MgCu2SiSSe3 in No. 8 by DFT (PBEsol) => volume 20.7 Å³ per atom
Zr4HfWPd2Si8 in No. 8 by DFT (PBEsol) => volume 16.0 Å³ per atom
Pd2AuZn in P4/mmm by hybrid DFT (HSE06) => volume 15.4 Å³ per atom
Ba2SiTeS3 in No. 9 by PET-OMat-S (machine-learned potential) => volume 31.3 Å³ per atom
CaMgCu in No. 189 by DFT (r2SCAN) => volume 22.7 Å³ per atom
Sc2Co2Si in Immm by MACE-MPA-0 (machine-learned potential) => volume 15.1 Å³ per atom
ZrTiAs in No. 139 by MACE-MPA-0 (machine-learned potential) => volume 17.6 Å³ per atom
La8Zn in No. 139 by MACE-MPA-0 (machine-learned potential) => volume 33.8 Å³ per atom
RuRhAl2 in No. 123 by PET-OMat-S (machine-learned potential) => volume 13.5 Å³ per atom
ullmannite-type IrBiS by PET-OMAD-S (machine-learned potential) => volume 19.2 Å³ per atom
Ti3Pt2NiSi3 in No. 44 by r²SCAN+rVV10 => volume 15.9 Å³ per atom
PdAu3Al in C2/m by DFT (PBEsol) => volume 16.0 Å³ per atom
AlSnTe in C2/m by HSE06+D3(BJ) => volume 30.9 Å³ per atom
Hf2Ti2Ni4Si3Ge in Cm by DFT (PBEsol) => volume 15.0 Å³ per atom
Co2Ni2Cu in No. 164 by PET-OMat-S (machine-learned potential) => volume 11.0 Å³ per atom
KInP in No. 2 by hybrid DFT (HSE06) => volume 29.2 Å³ per atom
Sc8RuPtPd4Zn2 in No. 12 by SevenNet-l3i5 (machine-learned potential) => volume 18.2 Å³ per atom
PtAgCu2 in No. 123 by PET-OMat-S (machine-learned potential) => volume 14.2 Å³ per atom
ScAl3As4S16 in I-4 by hybrid DFT (HSE06) => volume 25.4 Å³ per atom
MgCd2Te3 in No. 9 by PET-MAD-S 1.6 (machine-learned potential) => volume 34.6 Å³ per atom
AlB2P2As in No. 5 by DFT (r2SCAN) => volume 15.0 Å³ per atom
TiMoN in No. 109 by DFT (PBEsol) => volume 11.8 Å³ per atom
Y6BiSb2O6 in Fmmm by MACE-MPA-0 (machine-learned potential) => volume 20.0 Å³ per atom
Rh3Sn in P63/mmc by r²SCAN+SOC => volume 15.1 Å³ per atom
vacancy-ordered double perovskite Rb2ZrCl6 in Fm-3m by DFT (PBEsol) => volume 28.8 Å³ per atom; vs measured: volume 29.29 Å³/atom (diffraction)
silver astatide in No. 216 by DFT (PBEsol) => volume 36.6 Å³ per atom
Hf3Fe in Cmcm by SevenNet-0 (machine-learned potential) => volume 19.5 Å³ per atom
Pt8Ag in No. 162 by DFT (r2SCAN) => volume 15.4 Å³ per atom
Cu2CdAlTe4 in Fmm2 by DFT (PBEsol) => volume 27.9 Å³ per atom
RbLiZnO2 in No. 119 by DFT (r2SCAN) => volume 14.0 Å³ per atom
BaGa2Ge2 in No. 139 by r²SCAN+D3(BJ)-ATM => volume 23.2 Å³ per atom
LaYNb2O8 in No. 82 by DFT (r2SCAN) => volume 13.2 Å³ per atom